{"formula": "orthorhombic Ta5Al", "sg": "Cmmm, No. 65", "case": "under uniaxial strain of +2.25% in the [010] direction", "xc": "EAM (force field)", "remark": "doubtful: it relaxed to a cell whose proportions differ from the given one's by over 8%", "volume [Å³ per atom]": 18}
{"formula": "tetragonal LuNi2Ge2", "sg": "I4/mmm, No. 139", "xc": "r2SCAN", "volume [Å³ per atom]": 15}
{"formula": "tetragonal Sc4RuCo", "sg": "I422, No. 97", "case": "at a pressure of 4 GPa", "xc": "r2SCAN", "volume [Å³ per atom]": 18}
{"formula": "orthorhombic CuTe5", "sg": "Cmmm, No. 65", "xc": "LDA", "volume [Å³ per atom]": 28}
{"formula": "monoclinic SiH2Br2", "sg": "C2/c, No. 15", "xc": "r²SCAN+D3(BJ)", "volume [Å³ per atom]": 22}
{"formula": "pyrite-type lead(IV) oxide", "case": "-0.5% biaxial strain parallel to (001)", "xc": "MACE-MPA-0 (machine-learned potential)", "volume [Å³ per atom]": 14, "measured": "unstrained PbO2 (P42/mnm): volume 13.87 Å³/atom (diffraction)"}
{"formula": "tetragonal CsCuF3", "sg": "P4/mbm, No. 127", "xc": "MACE-MPA-0 (machine-learned potential)", "volume [Å³ per atom]": 18}
{"formula": "triclinic Ga3AlP2SbAs", "sg": "P1, No. 1", "xc": "PET-MAD-S 1.6+D3(BJ) (machine-learned potential)", "volume [Å³ per atom]": 23}
{"formula": "Cd4SSe2Te", "sg": "I-42m", "xc": "AM05", "volume [Å³ per atom]": 29}
{"formula": "hexagonal Sr3Ir", "sg": "P6_322, No. 182", "xc": "MACE-MPA-0 (machine-learned potential)", "volume [Å³ per atom]": 41}
{"formula": "La4Sn3", "sg": "R-3", "xc": "PBEsol", "volume [Å³ per atom]": 32}
{"formula": "cubic MnFe7", "sg": "Im-3m, No. 229", "xc": "PBEsol", "volume [Å³ per atom]": 11}